First-principles data

BeGaSiP3 (space group P1, #1); r2SCAN+rVV10; density 3.12 g/cm³; energy above competing phases 10 meV/atom; cohesive energy 4.19 eV/atom
Hf2O3Se (space group P21/m); r2SCAN+rVV10; density 9.41 g/cm³; energy above competing phases 71 meV/atom; cohesive energy 7.32 eV/atom
MgNb2O6 (space group P2_12_12_1, #19), no spin; r2SCAN meta-GGA; energy of formation -2.95 eV/atom; vs measured: MgNb2O6 (Pbcn): formation enthalpy -2576 kJ/mol (powder, DSC heat of reaction of MgO with Nb2O5)
AuInTe2 (space group I-42d); r2SCAN+rVV10; bulk modulus 52 GPa